First-principles data

DFT (PBEsol) predicts that SrGaB$_{2}$S$_{3}$O$_{3}$ [P1, No. 1] has a D(E) averaged from about 0.4 eV below to about 0.4 eV above E$_{F}$ of 0.171 states/eV per atom, a G$_{Hill}$ of 30.47 GPa, a Young's modulus (Voigt–Reuss–Hill average) of 80.01 GPa, a highest zone-center phonon frequency of the computed cell of 1342 cm-1, a ν$_{VRH}$ of 0.313 and a v$_{L}$ (polycrystal) of 5.614 km s⁻¹.
PET-MAD-S 1.6 (machine-learned potential) gives TaMoN$_{2}$ [Pmn2$_{1}$, No. 31] a volume per atom of 12 Å3/atom.
r²SCAN+SOC gives TiMo$_{2}$SiC$_{2}$ [P6$_{3}$/mmc, No. 194] a D(E) averaged from about 0.4 eV below to about 0.4 eV above E$_{F}$ of 0.523 states/eV per atom.
TM predicts that ordered Mg$_{0.75}$Zn$_{0.25}$O [P4/mmm, No. 123] has a theoretical lowest direct band-gap energy E$_{dir}$ of 3.619 eV.
PET-OMat-S (machine-learned potential) predicts that NaLi$_{2}$BiBr$_{6}$ [R$\bar{3}$, No. 148] has a volume per atom of 31 Å3/atom.
MS2 predicts that CdO (cadmium(II) oxide) [Fm$\bar{3}$m, No. 225] (-2.25% (110) biaxial strain, out-of-plane dimension fixed) has a D(E) averaged from about 0.2 eV below to about 0.2 eV above E$_{F}$ of 0.156 states/eV per atom, an average band velocity magnitude at E$_{F}$ of 2.276 10⁵ m/s, an energy relative to the unstrained structure of 14.03 meV per atom and an average in-plane stress (tensile positive) of -8.218 GPa.
r2SCAN meta-GGA gives NaNiO$_{2}$ (sodium nickelate) [P2$_{1}$/c, No. 14] (shear strain of +4.5% between the [100] and [010] directions) a lowest optical phonon frequency at Γ (imaginary shown as negative) of 122.2 cm-1.
DFT-LDA gives ZrNi2Cu3 [P6/mmm] (on the lattice of ZrNi2Zn3) a D(E) averaged from about 0.2 eV below to about 0.2 eV above E$_{F}$ of 0.605 states/eV per atom and a largest atomic spin magnetic moment of 0.000 μ_B.
TASK predicts that AgCuZnTiSe$_{4}$ [I$\bar{4}$, No. 82] has a theoretical electronic band gap of 1.0 eV.
r2SCAN meta-GGA gives CuGa$_{3}$Sb$_{2}$Se$_{2}$ [P$\bar{4}$m2, No. 115] (fixed CuGa$_{3}$As$_{2}$Se$_{2}$ cell) a theoretical electronic band gap of 0.2 eV.
DFT (PBEsol) predicts that MgY$_{3}$O [Pm$\bar{3}$m, No. 221] has a bulk modulus B of 74 GPa.
PET-OMAD-S (machine-learned potential) gives Cu$_{3}$Au$_{2}$Sn [C2/m, No. 12] ((010) plane strained biaxially by -2%) a lowest optical phonon frequency at Γ (imaginary shown as negative) of 69.38 cm-1.
DFT (PBEsol) predicts that ordered Cd$_{0.4}$Zn$_{0.6}$S$_{0.4}$Se$_{0.6}$ [Imm2, No. 44] ([010] axis strained uniaxially by -2.25%) has a volume per atom of 23 Å3/atom.
N12 gives ordered Ti$_{0.5}$Zr$_{0.5}$WSi [I4mm, No. 107] a heat of formation of -0.7 eV/atom.
PBEsol+DMFT gives Nb2O2IBr3 [P1] a largest long-lived d-shell local moment in the paramagnetic state of 0.059 μ_B and a maximum instantaneous local moment of a d shell of 1.507 μ_B.
LDA+SOC predicts that FrBiN2 [#227] (same cell size and shape as FrNbN2) (remark: without LO-TO splitting) has an ω$_{max}$(Γ) of 1171 cm-1.
DFT (PBEsol) predicts that rock salt strontia has an average high-frequency dielectric constant of 3.868, a n$_{avg}$ (long-wavelength limit, mean over directions) of 1.967 and a double refraction (n$_{e}$ − n$_{o}$) of 0.000. Experimentally, it has an electronic permittivity of 3.46 and a refractive index of 1.87 (average index).
DFT-LDA predicts that AlTe (aluminium monotelluride) [R3m, No. 160] (at 6 GPa) has a volume per atom of 26 Å3/atom.
HSE06 hybrid DFT gives LaIn2AuO6 [P-1] a theoretical lowest direct band-gap energy E$_{dir}$ of 3.571 eV, a reciprocal of the direction-averaged inverse hole effective mass of 1.717 m₀, a G$_{Hill}$ of 54.10 GPa, a Young's modulus (Voigt–Reuss–Hill average) of 142.5 GPa, a ν$_{VRH}$ of 0.317 and a v$_{L}$ (polycrystal) of 5.036 km s⁻¹.
GAM gives Rb$_{4}$HgP$_{2}$ [R$\bar{3}$m, No. 166] a single-crystal elastic constant C13 of 6.92 GPa, a single-crystal elastic constant C33 of 34.93 GPa, a single-crystal elastic constant C44 of 5.04 GPa, a ν$_{VRH}$ of 0.291, a v$_{L}$ (polycrystal) of 2.627 km s⁻¹ and an aggregate shear-wave velocity V$_{S}$ of 1.426 km s⁻¹.
HSEsol predicts that PdNi$_{5}$ [Cmmm, No. 65] (remark: doubtful: the cell isn't fully relaxed) has a volume per atom of 12 Å3/atom.
AM05 gives Mg2AgGaTe4 [I-42m] (+4.5% uniaxial strain along [001]) a lowest optical phonon frequency at Γ (imaginary shown as negative) of 38.84 cm-1.
r2SCAN meta-GGA gives L12 Ni3Ge [Pm-3m] (remark: doubtful) a calculated density of 9.368 g/cm3.
PET-MAD-S 1.6 (machine-learned potential) gives LaAlCl$_{6}$ [Fm$\bar{3}$m, No. 225] (remark: without LO-TO splitting) an ω$_{max}$(Γ) of 372 cm-1.
DFT (PBEsol) predicts that BaAu3Ag2 [P6/mmm] has a lowest optical phonon frequency at Γ (imaginary shown as negative) of 39.12 cm-1.
PET-MAD-S 1.6 (machine-learned potential) gives Ag$_{2}$ZnGeTe$_{2}$Se$_{2}$ [P1, No. 1] a volume per atom of 28 Å3/atom.
DFT (PBEsol) predicts that Au$_{5}$Ag [P$\bar{6}$2m, No. 189] has a lowest optical phonon frequency at Γ (imaginary shown as negative) of 47.98 cm-1.
optB88-vdW gives Lu$_{5}$In [P4/mmm, No. 123] a volume per atom of 27 Å3/atom.
DFT (PBEsol) gives ordered K$_{2}$Si$_{0.5}$Ge$_{0.5}$As$_{2}$ [I222, No. 23] a lowest optical phonon frequency at Γ (imaginary shown as negative) of 62.32 cm-1.
DFT (PBEsol) gives Ge$_{3}$As$_{4}$ [Fd$\bar{3}$m, No. 227] a heat of formation of 0.2 eV/atom.
SevenNet-l3i5 (machine-learned potential) gives gamma′-TaCo$_{3}$ (remark: without LO-TO splitting) an ω$_{max}$(Γ) of 265 cm-1.
r2SCAN meta-GGA gives Fe$_{3}$TiSi$_{2}$ [P$\bar{3}$m1, No. 164] a heat of formation of -0.5 eV/atom.